Computed values

InTe [P63/mmc] (-1.2% biaxial strain in the (0001) plane) was studied in PET-OMAD-S+D3(BJ) (machine-learned potential) (remark: without LO-TO splitting), where its highest phonon wavenumber at q = 0 (without LO–TO splitting) equals 213 cm^-1.
Within DFT-PBEsol, HfMn [Pm-3m] (remark: without LO-TO splitting) is found to have a highest phonon wavenumber at q = 0 (without LO–TO splitting) of 198 cm^-1.
Within PET-OMat-S (machine-learned potential), Bi3 Lu3 Pd1 Pt2 [Imm2, No. 44] (remark: without LO-TO splitting) is found to have a highest phonon wavenumber at q = 0 (without LO–TO splitting) of 142 cm^-1.
Within SevenNet-l3i5 (machine-learned potential), Al1 Ga1 N3 Sc1 [Imm2, No. 44] (remark: without LO-TO splitting) is found to have a highest phonon wavenumber at q = 0 (without LO–TO splitting) of 627 cm^-1.
Experiment gives unstrained AlSb (F-43m) a highest zone-centre phonon of 319 cm⁻¹ (infrared reststrahlen reflectivity). Within DFT-PBE, aluminum antimonide [Pmmn, No. 59] (-0.8% isotropic strain within the (100) plane) (remark: without LO-TO splitting) is found to have a highest phonon wavenumber at q = 0 (without LO–TO splitting) of 214 cm^-1.
Within AM05, Au2 Cd1 Y1 [Fm3̄m, No. 225] (same cell size and shape as YAu₂In) (remark: without LO-TO splitting) is found to have a highest phonon wavenumber at q = 0 (without LO–TO splitting) of 161 cm^-1.
Li2InSn [Fm-3m] (at 6 GPa) was studied in PET-OMAD-S (machine-learned potential) (remark: without LO-TO splitting), where its highest phonon wavenumber at q = 0 (without LO–TO splitting) equals 346 cm^-1.
Mg1 S2 [R3̄m, No. 166] (initial space group R3̄m) was studied in DFT-r2SCAN (remark: without LO-TO splitting), where its highest phonon wavenumber at q = 0 (without LO–TO splitting) equals 522 cm^-1.
Within DFT-PBE, rock-salt LaTe [Fm-3m] (remark: without LO-TO splitting) is found to have a highest phonon wavenumber at q = 0 (without LO–TO splitting) of 146 cm^-1.
SnGeSi4 [P3m1] (+1.5% uniaxial strain along [1-100], other dimensions held) was studied in DFT-PBE (remark: without LO-TO splitting), where its highest phonon wavenumber at q = 0 (without LO–TO splitting) equals 454 cm^-1.
Within DFT-PBE, cubic perovskite lead metastannate (remark: without LO-TO splitting) is found to have a highest phonon wavenumber at q = 0 (without LO–TO splitting) of 636 cm^-1.
α-zirconium nitride iodide [Pmmn, No. 59] was studied in PBE+D3(BJ) (remark: without LO-TO splitting), where its highest phonon wavenumber at q = 0 (without LO–TO splitting) equals 628 cm^-1.
Within DFT-PBEsol, Fe1 Ni2 [I4/mmm, No. 139] (same cell size and shape as PtNi₂) (remark: without LO-TO splitting) is found to have a highest phonon wavenumber at q = 0 (without LO–TO splitting) of 237 cm^-1.
ordered In₀.₇₅Ga₀.₂₅Se [Cm, No. 8] (uniaxial ε_[010] = +3.6%, ε⊥ = 0) was studied in PBE+D3(BJ) (remark: without LO-TO splitting), where its highest phonon wavenumber at q = 0 (without LO–TO splitting) equals 245 cm^-1.
As2 In6 P3 Sb1 [P31m, No. 157] (-1% isotropic strain within the (0001) plane) was studied in DFT-PBE (remark: without LO-TO splitting), where its highest phonon wavenumber at q = 0 (without LO–TO splitting) equals 301 cm^-1.
Within MACE-MPA-0+D3(BJ) (machine-learned potential), Pb2ZrHfO6 [Pm] (remark: without LO-TO splitting) is found to have a highest phonon wavenumber at q = 0 (without LO–TO splitting) of 726 cm^-1.